{"formula": "ordered SrZr0.5Ti0.5O3", "sg": "#25", "xc": "hybrid DFT (HSE06)", "calculated smallest direct gap [eV]": 4.452}
{"formula": "wurtzite beryllia", "sg": "#186", "xc": "DFT (PBEsol)", "calculated smallest direct gap [eV]": 7.328, "experiment": "band gap = 10.6 eV"}
{"formula": "ordered In0.5Al0.25Ga0.25As0.25Sb0.75", "sg": "#38", "case": "[001]–[010] shear strain: +5.4%", "xc": "HSEsol", "remark": "doubtful: the k-mesh, or the interpolation on it, may be too coarse", "calculated smallest direct gap [eV]": 0.160}
{"formula": "boron nitride", "sg": "#187", "case": "under 4 GPa", "xc": "rVV10", "calculated smallest direct gap [eV]": 4.324, "experiment": "BN (hexagonal (layered), P63/mmc): smallest direct gap = 6.42 eV (film, 300 K, photocurrent excitation spectroscopy)"}
{"formula": "hexagonal germanium oxide", "case": "biaxial ε∥ = -0.75%, (11-20) plane", "xc": "DFT (PBE)", "calculated smallest direct gap [eV]": 3.290, "experiment": "unstrained GeO2 (hexagonal, quartz type, P3121): band gap = 6.6 eV"}
{"formula": "GeSb2Te4", "case": "sheet", "xc": "DFT (PBEsol)", "calculated smallest direct gap [eV]": 0.520}
{"formula": "PtS2Se2Sn", "sg": "#156", "xc": "hybrid DFT (HSE06)", "calculated smallest direct gap [eV]": 1.594}
{"formula": "Cd5PbSe6", "sg": "#156", "xc": "DFT (r2SCAN)", "calculated smallest direct gap [eV]": 1.228}
{"formula": "CO4Si", "sg": "#3", "case": "biaxially strained by -3.6% in the (010) plane, cell otherwise fixed", "xc": "HSE06@PBE", "calculated smallest direct gap [eV]": 9.097}
{"formula": "S8Se2Sn4Zr", "sg": "#156", "case": "biaxial ε∥ = +1.5%, (0001) plane", "xc": "HSE06@PBE", "calculated smallest direct gap [eV]": 1.986}
{"formula": "AgCNS", "sg": "#186", "xc": "DFT (r2SCAN)", "calculated smallest direct gap [eV]": 2.575}
{"formula": "LiCaAlF6", "sg": "P-31c", "case": "-0.75% biaxial strain in the (0001) plane", "xc": "PBE+D3(BJ)", "calculated smallest direct gap [eV]": 8.001, "experiment": "unstrained LiCaAlF6 (P-31c): band gap = 12.65 eV (single crystal, synchrotron VUV reflection and luminescence excitation spectra)"}
{"formula": "beta-digallium triselenide", "sg": "#9", "xc": "HSE06@PBE", "calculated smallest direct gap [eV]": 1.813, "experiment": "band gap = 1.98 eV (β, 300 K, electrical)"}
{"formula": "FeLi2O3", "sg": "#36", "case": "biaxial ε∥ = -2%, (100) plane", "xc": "LDA+U", "remark": "doubtful: the cells may differ in a second way, such as a distortion that only some of them made, so their differences needn't come from the stated change", "calculated smallest direct gap [eV]": 0.550}
{"formula": "GaAsP2Te6", "sg": "R3", "xc": "GW (G0W0@PBE)", "calculated smallest direct gap [eV]": 0.805}
{"formula": "ordered AlAs0.5Sb0.5", "sg": "#156", "case": "biaxial ε∥ = -2%, (0001) plane", "xc": "HSE06@PBE", "calculated smallest direct gap [eV]": 1.060}